The (112) surface of Sc4Ru2ZnGa (P4/mmm) was studied in r2SCAN (remark: on (112), C next to Sc, H to Ru and Sc), where its r2SCAN activation energy for CH₄ dissociation from the gas phase equals 0.43 eV, its r2SCAN activation energy for dissociation of adsorbed CH₄ equals 0.57 eV and its r²SCAN transition state energy for dissociative chemisorption of CH₄ equals 0.43 eV.
Ba2CuRuO6 (P63/mmc) was studied in r2SCAN, where its calculated minimum vertical gap between the valence and conduction bands equals 0.26 eV.
Within r2SCAN, Mg3Be12Sc2N12 (P-31m) is found to have a magnetization M of 0.00 μB/atom.
Within r2SCAN, the (21-3) surface of Nb10ZnAl4 (P2/m) is found to have a specific surface energy of 2.31 J/m².
Within r2SCAN, Zr₂N₂Te (P3̄m1, no. 164) is found to have an average volume per atom of 16.8 Å3/atom.
Ba₂Y₂Bi₃ (R3̄m, no. 166) was studied in r2SCAN+rVV10, where its exfoliation energy per unit area equals 37.3 meV/Å² and its E_exf (no vdW term) equals 30.3 meV/Å².
Within r2SCAN, SiC (P3m1, no. 156) is found to have an ε∞ (r2SCAN) of 6.95. In the lab, SiC (phase not stated) shows an electronic permittivity of 6.7 (approximate).
Sc₂In₂N (R3̄m, no. 166) was studied in r2SCAN, where its formation energy from the elements equals -1.05 eV per atom.
Within r2SCAN, alpha-V₃S is found to have a formation energy from the elements of -0.62 eV per atom.
The (01-11) surface of Sr2LaSbS2 (P-3m1) was studied in r2SCAN+rVV10 (remark: perhaps lowered by a distortion), where its specific surface energy equals 0.77 J/m².
Within r2SCAN, the (201) surface of La3BC2N (Cmcm) is found to have a work function of 1.98 eV.
Ni6SnSb (Pmm2) was studied in r2SCAN, where its volumetric mass density equals 9.82 g/cm^3, its formation energy ΔEcp relative to the most competing phases equals 22 meV per atom, its cohesive energy equals 4.30 eV per atom and its N(EF) equals 0.63 per eV per atom.
Within PBEsol, Ti₅CN₃ (R3, no. 146) is found to have a magnetization M of 0.00 μB/atom.
FeSbSe (P2₁/c, no. 14) was studied in r2SCAN+rVV10, where its shear elastic modulus equals 97 GPa and its Young's modulus (Y) equals 230 GPa.
Y4Hf4N9 (Immm) was studied in r2SCAN, where its formation energy from the elements equals -1.94 eV per atom.
Within r2SCAN, Ba₃Nd₂Ag₂O₅Te₂ (Cmc2₁, no. 36) is found to have an ion-clamped dielectric constant of 5.59, a min. optical phonon freq. (Γ point) of 21 cm^-1 and a top of the phonon spectrum at Γ with the LO–TO correction applied of 651 cm^-1.
Within HSE06, K₂Zn(SeO₄)₂·6H₂O (P2₁/c, no. 14) is found to have an average volume per atom of 11.5 Å3/atom.
HfGeSe3 (R-3) was studied in r2SCAN+rVV10, where its magnetization M equals 0.00 μB/atom.
Fe₆CoGe (R3̄m, no. 166) was studied in r2SCAN, where its formation energy from the elements equals -0.08 eV per atom.
A hydrogen interstitial defect (Hᵢ) in B₅C₆N₅ (Cm, no. 8) was studied in the study of a defect in HSE06 (with r2SCAN+rVV10's lattice and size correction), where its HSE06 donor ionization energy equals 0.61 eV, its HSE06 acceptor ionisation energy of the defect, measured from the top of the valence band equals 1.21 eV, its deepest defect transition level measured from the nearer of the VBM and CBM (HSE06) equals 0.61 eV and its formation energy of interstitial H⁺ at the valence band maximum (HSE06, relative to H₂ gas) equals 1.28 eV.
GeP3 (R-3m) was studied in r2SCAN+rVV10, where its elongation of the Wulff shape equals 1, its Wulff shape flatness equals 2, its percentage area of the main crystallographic form in the equilibrium habit equals 35 %, its weighted surface energy of the Wulff shape equals 0.59 J/m², its formation energy of a 5 nm nanoparticle equals 0.100 eV per atom and its equilibrium morphology sphericity equals 0.84.
Within r2SCAN, the (100) face of Ir₂CuGa₃ (C2, no. 5) is found to have a specific surface energy of 1.41 J/m².
NaBeAs (P6₃/mmc, no. 194) was studied in r2SCAN+rVV10, where its average volume per atom equals 18.4 Å3/atom. Experiment gives NaBeAs (P63/mmc) a volume of 18.85 Å³/atom (diffraction).
The (211) surface of Sc4WRu5 (P4/m) was studied in r2SCAN, where its specific surface energy equals 2.33 J/m².
Within the study of a defect (r2SCAN+rVV10, against HSE06's band edges), a hydrogen interstitial defect (Hᵢ) in Se₈S (C2, no. 5) is found to have a formation energy of the defect with the Fermi level at mid-gap, under growth conditions that favour it of 1.67 eV.
Within r2SCAN, ScZrAl₁₉B₄₂ (Pm, no. 6) is found to have a volumetric mass density of 3.36 g/cm^3, a formation energy ΔEcp relative to the most competing phases of 38 meV per atom, a cohesive energy of 5.48 eV per atom and a N(EF) of 0.15 per eV per atom.
A hydrogen interstitial defect (Hᵢ) in AlGe₂As (Pmm2, no. 25) was studied in the study of a defect (r2SCAN+rVV10, against HSE06's band edges), where its formation energy of the defect with the Fermi level at mid-gap, under growth conditions that favour it equals 1.71 eV.
Within r2SCAN, Zr₁₈Sn₆Si₃O (Amm2, no. 38) (NM calculation) is found to have a calculated electronic band gap of 0.00 eV.
Within r2SCAN, Mo3ReC2 (P-6m2) is found to have an average volume per atom of 12.0 Å3/atom.
The (111̄) face of Ga₂Ge₂O₇ (C2/c, no. 15) was studied in r2SCAN, where its specific surface energy equals 0.93 J/m².
Within r2SCAN, NaPd2Pt6Si6 (Cmm2) is found to have an average volume per atom of 16.9 Å3/atom.
Within r2SCAN, the (210) face of CaYO(BO₃) (Pnma, no. 62) is found to have an E_vac − E_VBM of 5.68 eV.